Q: What does r2SCAN give for Na₈Ag₆Mn₂O₉ in #147?
A: The largest atomic spin magnetic moment is 4.310 μ_B.

Task: estimate the SevenNet-0 (machine-learned potential) result for cubic perovskite CaFeO₃ in #221.
Answer: cell volume per atom 11.3 Å³/atom

Q: What does MACE-MPA-0 (machine-learned potential) give for Sb2TlP3 in P-6m2?
A: The E_f is 0.29 eV/atom.

Experiment gives unstrained Cu2O (Pn-3m) a highest zone-centre phonon of 79 meV (Γ4- (Γ15-) mode).
Task: estimate the PBEsol result for cuprite (Cu₂O) (uniaxially strained by +2% along [111]) (remark: without LO-TO splitting).
Answer: highest-frequency Γ mode without LO–TO splitting 659 cm⁻¹

Task: estimate the EAM (force field) result for NiPtAg₆Cu₈ in #6 (under biaxial strain of +1.2% in the (010) plane).
Answer: cell volume per atom 14.3 Å³/atom

Task: estimate the PBE result for Fe₇Co in #12 (uniaxial ε_[001] = +3%, ε⊥ = 0) (remark: doubtful).
Answer: strain energy Es 7.885 meV/atom

Q: What does PBE give for Rb₂ScAgBr₆ in #139?
A: The cell volume per atom is 33.7 Å³/atom.

Q: What does PBE+U give for Li2Ni2Ge2O7 in Ama2?
A: The E_f is -1.86 eV/atom.

Experiment gives CdSe (F-43m) a band gap of 1.7 eV (sphalerite, 300 K, direct).
Task: estimate the WC result for zinc-blende CdSe in F-43m.
Answer: calculated smallest direct gap 0.407 eV

Q: What does PBEsol give for NiCu₂Ti in #216?
A: The E_f is -0.16 eV/atom.

Q: What does PET-OMAD-S (machine-learned potential) give for Cu₂ZnHfS₄ in #82 (uniaxially strained by +2% along [110])?
A: The cell volume per atom is 19.3 Å³/atom.

Q: What does PET-OMat-S (machine-learned potential) give for a sheet of WTeSe (in-plane strain: +1.5%, biaxial)?
A: The strain energy Es is 5.594 meV/atom and the average in-plane stress σ2D (+ tensile, − compressive) is 1.710 N/m.

Task: estimate the PET-OMAD-S (machine-learned potential) result for TaWMoN₃ in #187.
Answer: c44 119.9 GPa

Task: estimate the PET-OMat-S+D3(BJ) (machine-learned potential) result for Al₂TeSe in #160.
Answer: bulk modulus B 27 GPa

Q: What does rVV10 give for orthorhombic GeSe (under biaxial strain of -1% in the (100) plane)?
A: The strain energy Es is 1.421 meV/atom and the average in-plane stress (tensile positive) is -0.937 GPa.

Measurements on Nd2NiO4 (I4/mmm) find a volume of 12.96 Å³/atom (diffraction).
Q: What does CHGNet 0.3.0 (machine-learned potential) give for Nd₂NiO₄ in #139 (remark: not the ground state)?
A: The cell volume per atom is 13.2 Å³/atom.

Experimentally, In2O3 (R-3c) has a volume of 12.61 Å³/atom (diffraction).
Task: estimate the r2SCAN result for In2O3 in P-3m1.
Answer: cell volume per atom 12.3 Å³/atom

Q: What does PBE give for ReWTe₄ in #187 (remark: doubtful: it includes the strain energy of another functional's geometry)?
A: The E_f is 0.07 eV/atom.

Q: What does LDA give for Sc₂InAl₃Cd₃O₁₂ in #8 (at the lattice parameters of Sc₂InAl₃Mg₃O₁₂)?
A: The me* is 0.44 m_0.

Task: estimate the PBEsol result for HfVO₄ in #123 (at p = 3 GPa).
Answer: relative volume variation -1.075 %

Q: What does PBEsol give for Ge₇Si₉ in #6 (+2.4% biaxial (010) strain at constant perpendicular cell length)?
A: The mean nearest-neighbour distance is 2.416 Å, the shortest Ge–neighbor distance in the first coordination shell is 2.430 Å and the distance from germanium to the furthest atom in its first coordination sphere is 2.513 Å.

Task: estimate the optB88-vdW result for SrSnBr₄ in #129 (at p = 2 GPa).
Answer: harmonic mean of the directional hole effective masses 0.926 m_0

Q: What does MACE-MPA-0 (machine-learned potential) give for GeSi₇C₈ in #160?
A: The c44 is 128.6 GPa, the νH is 0.207, the empirically estimated Vickers hardness is 23.03 GPa, the polycrystalline longitudinal elastic wave velocity vl is 10.82 km/s, the transverse elastic wave velocity in the polycrystal is 6.578 km/s and the ΘD (elastic) is 980.2 K.

Task: estimate the PET-MAD-S 1.6 (machine-learned potential) result for W₃Mo in #166 (+3.6% biaxial (112̄0) strain at constant perpendicular cell length).
Answer: strain energy Es 62.95 meV/atom and average in-plane stress (tensile positive) 16.55 GPa